According to r2SCAN+U, KTi(SO4)2·H2O [P21/m] has a mean atomic volume of 12.0 A^3/atom. In experiments on KTi(SO4)2·H2O (P21/m), the volume is 11.88 Å³/atom (150 K, diffraction).
At the r²SCAN level, PtPaGe [No. 62] shows a mean atomic volume of 19.8 A^3/atom.
At the PBEsol level, Fe2SrSi2 [No. 139] shows a mean atomic volume of 16.3 A^3/atom.
At the r2SCAN+U level, Ba2VO(PO4)2·H2O [No. 8] shows a mean atomic volume of 12.9 A^3/atom.
According to r²SCAN, Hg2Cu9S7 [No. 5] has a mean atomic volume of 17.3 A^3/atom.
At the r²SCAN level, Gd2CI [R-3m] shows a mean atomic volume of 23.8 A^3/atom.
According to PBE, vanadium(III) borate [No. 15] has a mean atomic volume of 8.4 A^3/atom. In experiments on VBO3 (R-3c), the volume is 8.64 Å³/atom (diffraction).
At the PBE level, TiMgK2Se4 [No. 70] shows a mean atomic volume of 32.3 A^3/atom.
At the r2SCAN+rVV10 level, Ni4RbO8 [No. 12] shows a mean atomic volume of 14.0 A^3/atom.
At the PBE level, Ir2CeB [No. 180] shows a mean atomic volume of 16.3 A^3/atom.
According to r2SCAN+U, FeCoBa2O6 [No. 164] has a mean atomic volume of 13.3 A^3/atom.
At the r²SCAN level, HgLuKTe3 [No. 160] shows a mean atomic volume of 35.1 A^3/atom.